* La2GaScO6 in R-3: DFT-LDA heat of formation -3.5 eV/atom
* SnSSe, two-dimensional structure: HSE (remark: doubtful) E_vac − E_CBM 5.1 eV
* RbSr2AsI2 in #187: HSE06@PBE calculated VBM–CBM gap 1.5 eV
* ZnGaAlO4 in R3m: GGA-PBEsol volume per atom 10 Å3/atom
* zinc blende aluminum phosphide in #216, uniaxial strain ε = -1.6% along [110]: GGA-PBEsol volume per atom 20 Å3/atom
* Cd3ZnS3Se in #46: GGA-PBEsol CBM effective mass 0.11 m_0
* MgCdZn4O6 in P2/m, -0.8% biaxial strain in the (001) plane: GGA-PBE (remark: doubtful) harmonic mean of the directional hole effective masses 0.735 m_0
* WMoSe2Te2 in #156: rev-vdW-DF2 heat of formation -0.4 eV/atom
* FeI2, sheet, +2.4% biaxial strain in its plane: RPBE DOS near E_F (about ±0.2 eV) 1.476 states/eV per atom, spin polarisation in the vicinity of the Fermi level -100 %, largest atomic spin magnetic moment 3.328 Bohr magnetons
* lanthanum lutetium oxide in #11: MACE-MPA-0+D3(BJ) (machine-learned potential) heat of formation -3.7 eV/atom
* Ca2ZrTiO6 in #99: SCAN CBM effective mass 0.82 m_0
* Y2In2AlN5 in #44, under 6 GPa: GGA-PBE CBM effective mass 0.22 m_0
* rock salt scandium phosphide: PET-OMat-S (machine-learned potential) heat of formation -1.5 eV/atom [lab value: formation enthalpy = -343 kJ/mol, or -1.78 eV/atom (298 K, Knudsen effusion at 1767-2209 K)]
* nantokite (copper(I) chloride), uniaxial strain ε = -1% along [001]: GGA-PBEsol calculated E_g^dir 0.540 eV [lab value: unstrained CuCl (F-43m): band gap = 3.4 eV]
* In2GaN3 in I-4m2: PET-MAD-S 1.6 (machine-learned potential) C44 100.2 GPa, polycrystalline Poisson's ratio ν (Hill average) 0.303, calculated Vickers hardness (empirical relation) 10.44 GPa, polycrystalline P-wave velocity 6.034 km/s, aggregate shear-wave velocity V_S 3.210 km/s, θ_D from elastic constants 442.3 K
* tungsten dioxide in #194: PBE+D3(BJ) calculated VBM–CBM gap 1.1 eV
* In2AlAs3 in #156: TPSS calculated VBM–CBM gap 0.2 eV
* dipotassium sodium hexafluoroaluminate in #225, ε_biax = -1% in the (111) plane: GGA-PBE CBM effective mass 0.54 m_0
* Ca2TeO5 in #15, lattice fixed to that of Pb2TeO5: HSE06@PBE calculated E_g^dir 3.829 eV
* β-quartz GeO2 in P6222: GGA-PBEsol volume per atom 16 Å3/atom [lab value: GeO2 (P42/mnm): volume = 9.22 Å³/atom (diffraction)]
* PdNiGe2 in #31, uniaxial strain ε = +2.4% along [010]: GGA-PBEsol distance from germanium to the furthest atom in its first coordination sphere 2.897 Å, mean transverse normal strain -0.990 %
* WMoO6 in #25, +3% [100] uniaxial strain, lateral dimensions fixed: GGA-PBE uniaxial normal stress (compression negative) 12.19 GPa
* NaCl-type tin monophosphide, uniaxial strain ε = +3% along [001]: GGA-PBEsol volume per atom 21 Å3/atom
* ilmenite magnesium titanate: GGA-PBEsol lattice parameter a 5.050 Å, lattice constant c 13.85 Å, crystal density 3.913 g/cm^3, mean nearest-neighbour distance 1.901 Å, shortest Mg–neighbor distance in the first coordination shell 2.046 Å, distance from magnesium to the furthest atom in its first coordination sphere 2.151 Å [lab value: a = 5.054, c = 13.898 Å (ilmenite, ceramic, hexagonal setting, X-ray diffraction), density = 3.85 g/cm³]
* Ag3Bi2SbS6 in P-3m1: r²SCAN CBM effective mass 0.24 m_0
* Ni2InSb in #31: RPBE volume per atom 17 Å3/atom
* cubic cadmium fluoride: GGA-PBE crystal density 6.042 g/cm^3, mean nearest-neighbour distance 2.377 Å, lattice parameter a 5.489 Å, mean distance d_avg of the 8 nearest atoms from the Cd site 2.377 Å [lab value: density = 6.34 g/cm³ (single crystal), a = 5.41 Å (CaF2 type)]
* WSeTe, sheet: LAK (remark: doubtful) ionization potential 5.5 eV
* YV3Fe4O12 in #12: PBE+U volume per atom 11 Å3/atom
* InGa2Al5N8 in #111: SCAN calculated VBM–CBM gap 2.8 eV
* HfTa4C5 in Immm, -0.5% uniaxial strain along [001]: MACE-MPA-0 (machine-learned potential) energy relative to the unstrained structure 0.479 meV/atom, uniaxial normal stress (compression negative) -2.709 GPa
* body-centered cubic strontium, ε_biax = +0.8% in the (001) plane: PBEsol+D3(BJ) DOS near E_F (about ±0.2 eV) 1.134 states/eV per atom